Simulation summary

PBE run on beta-GaS [P63/mmc], started as P63/mmc finished: theoretical bandgap = 1.54 eV [expt.: band gap = 2.5 eV]
r2SCAN run on monoclinic zinc metavanadate (ZnV2O6) [C2/m], (100) in-plane biaxial strain of +0.8% (remark: doubtful: this method may have relaxed the cell to another structure than the given one) finished: theoretical bandgap = 2.80 eV [expt.: ZnV2O6 (C2): optical gap = 2.09 eV (from a Tauc plot for an indirect gap, at an unstated temperature, by diffuse reflectance, on a powder)]
r2SCAN+rVV10 run on trigonal Ge2SbGaTe5 [P3m1], (0001) in-plane biaxial strain of +0.75% finished: theoretical bandgap = 0.00 eV
rev-vdW-DF2 run on monoclinic NiMnCl2I2 [Cm] finished: theoretical bandgap = 0.00 eV
revTPSS run on hexagonal TiGe [P63/mmc] finished: theoretical bandgap = 0.00 eV
LDA run on orthorhombic MoNb [Cmmm], (001) in-plane biaxial strain of -3% finished: theoretical bandgap = 0.00 eV
HSE06 run on TlSe-type InGaSe2 [I4/mcm], +1.5% biaxial strain in the (110) plane finished: theoretical bandgap = 0.34 eV
PBE run on BaAg2TiSe4 [I222], +2% biaxial strain in the (001) plane, other dimensions held finished: theoretical bandgap = 0.19 eV
revPBE run on orthorhombic AgCoSi2 [Pmc21], -3% (100) biaxial strain, out-of-plane dimension fixed finished: theoretical bandgap = 0.00 eV
GLLB-SC run on YScGaN3 [P3m1], -3% biaxial strain in the (0001) plane finished: theoretical bandgap = 2.23 eV
HSE06 run on SnO2 [P42/nmc] finished: theoretical bandgap = 2.44 eV [expt.: SnO2 (phase not stated): band gap = 3.5 eV (approximate value, undoped n-type)]
PBE+D3(BJ) run on Nb2WMoSe8 [Imm2], -4.5% biaxial strain in the (010) plane, other dimensions held finished: theoretical bandgap = 0.00 eV
rev-vdW-DF2 run on rutile TiO2 [P42/mnm] finished: theoretical bandgap = 1.77 eV [expt.: band gap = 3.0 eV (rutile, bulk)]
r2SCAN run on cubic rubidium aluminate (RbAlO2) [Fd-3m], (111) in-plane biaxial strain of +1.6% finished: theoretical bandgap = 3.87 eV
HSE06 run on tetragonal tantalum dioxide (TaO2) [I41/amd] finished: theoretical bandgap = 0.00 eV [expt.: TaO2 (P42/mnm): band gap = 0.3 eV (film, spectroscopic ellipsometry)]
HSE06@PBE run on orthorhombic Hf2BiKO6 [Pmm2], pressure: 7.5 GPa finished: theoretical bandgap = 5.10 eV
HSE06@PBE run on CaH2GeO4 [I-42d], at 6 GPa finished: theoretical bandgap = 6.45 eV
SCAN run on high quartz (silica), (10-10) in-plane biaxial strain of -1% finished: theoretical bandgap = 6.22 eV [expt.: unstrained SiO2 (phase not stated): band gap = 9.0 eV (indirect)]
PBE run on MnS [R-3m] finished: theoretical bandgap = 0.71 eV
HSE06@PBE run on A-type yttrium oxide [P-3m1], (0001) in-plane biaxial strain of +0.5% finished: theoretical bandgap = 5.86 eV [expt.: unstrained Y2O3 (cubic, Ia-3): band gap = 5.6 eV]
PBEsol run on h-tungsten trioxide [P6/mmm], pressure: 8 GPa finished: theoretical bandgap = 0.61 eV [expt.: WO3 (hexagonal, P6/mmm): band gap = 2.74 eV (nanostructure, UV-vis diffuse reflectance)]
HSE03 run on YLu3Ni4Sb4 [P-43m], at 6 GPa finished: theoretical bandgap = 0.29 eV
PBEsol run on tetragonal Cu3Ba2As2O2 [I4/mmm] finished: theoretical bandgap = 0.00 eV
HSE06 run on orthorhombic Sn2BiKO6 [Amm2] finished: theoretical bandgap = 2.54 eV
PBEsol0 run on W2S3Se [P3m1] finished: theoretical bandgap = 1.95 eV
HSE06 run on monoclinic Ba2SbVO6 [Pm] finished: theoretical bandgap = 0.00 eV
vdW-DF-C09 run on K2TaNbO6 [P4mm], +2% biaxial strain in the (001) plane (remark: doubtful) finished: theoretical bandgap = 1.36 eV [expt.: unstrained KTa0.5Nb0.5O3 (alloy): band gap = 3.6 eV]
r2SCAN run on WGe [P-6m2] finished: theoretical bandgap = 0.00 eV
PBEsol run on hexagonal InBN2 [P-6m2] finished: theoretical bandgap = 0.00 eV
LDA run on SnGe3Se4 [Pm], +1.5% uniaxial strain along [010] finished: theoretical bandgap = 0.31 eV
LAK run on monoclinic NbWTe4 [P21/m] finished: theoretical bandgap = 0.00 eV
PBE+D3(BJ) run on orthorhombic AlGaZnO4 [Imma] finished: theoretical bandgap = 3.22 eV